- intermetallic BaIn11Sn (space group C2/m, no. 12): DFT-r2SCAN Ba 5d partial density of states at the Fermi level per eV per Ba atom 0.45, In 5s partial density of states at the Fermi level per eV per In atom 0.14, In 5p partial density of states at the Fermi level per eV per In atom 0.32, Sn 5s partial density of states at the Fermi level per eV per Sn atom 0.088, Sn 5p partial density of states at the Fermi level per eV per Sn atom 0.52
- BSF (space group P21/m): r²SCAN+rVV10 S NQCC (absolute value) 11.7 MHz, highest zero-field quadrupole resonance frequency of the S nuclei 6.33 MHz, main component Vzz of the EFG tensor at F 14.9 ×10²¹ V/m², F quadrupolar asymmetry parameter ηQ 0.04
- lanthanum gallium phosphide La3GaP (space group C2/m, no. 12): r²SCAN+rVV10 average Bader volume of La 30.0 Å³, average Bader volume of Ga 32.8 Å³, average Bader volume of P 31.5 Å³
- In(NO3)3 (indium nitrate) (space group Cc, no. 9): r²SCAN + spin-orbit coupling spin splitting ΔEVB 0.00 meV, magnitude of the conduction-band spin splitting 0.00 meV
- SrB2TeO6 (space group R-3): DFT-r2SCAN computed energy gap 3.29 eV
- intermetallic MgIn3Sn2 (space group Cmmm, no. 65): DFT-r2SCAN unscreened Drude plasma frequency ħω_p 8.36 eV, minimum unscreened ħω_p over polarizations 8.06 eV, energy of the lowest-lying plasmon 11.92 eV, localized surface plasmon resonance quality factor −ε1/ε2 at 633 nm 1.9, fraction of incident sunlight absorbed by an opaque specimen 13 %, luminous transmittance T_lum for a 10 nm thin film 13 %
- Nd3TaO7 (space group Cmcm): DFT-r2SCAN average Bader volume of Nd 16.5 Å³, average Bader volume of Ta 9.1 Å³, average Bader volume of O 14.5 Å³
- strontium niobium oxide Sr5Nb4O15 (space group P-3c1, no. 165): DFT-HSE06 computed minimum direct band gap 4.42 eV, bandgap calculated with spin–orbit coupling (SOC) 4.37 eV [experimental value: band gap 4.04 eV (powder, diffuse reflectance onset), optical gap 4.04 eV (at an unstated temperature, from the onset of diffuse reflectance, on a powder)]